DFT-r2SCAN predicts that jervisite (NaScSi2O6) has a theoretical least direct gap of 5.81 eV.

DFT-HSE06 predicts that Cs2HfSe3 [No. 63] has a theoretical least direct gap of 2.38 eV.

DFT-HSE06 predicts that K3NaBaSb2 [R3m] has a theoretical least direct gap of 1.43 eV.

DFT-r2SCAN gives LiMgN (lithium magnesium nitride) [No. 216] a theoretical least direct gap of 3.03 eV. Measurements on LiMgN (alloy, Fm-3m) find a band gap of 3.3 eV.

DFT-HSE06 predicts that Rb2MoO3F2 [No. 6] has a theoretical least direct gap of 5.19 eV.

DFT-HSE06 predicts that RbGaH4 [No. 216] has a theoretical least direct gap of 6.09 eV.

DFT-HSE06 predicts that CsBaBi [No. 129] has a theoretical least direct gap of 1.16 eV.

DFT-r2SCAN gives K2(NO3)I [No. 155] a theoretical least direct gap of 3.58 eV.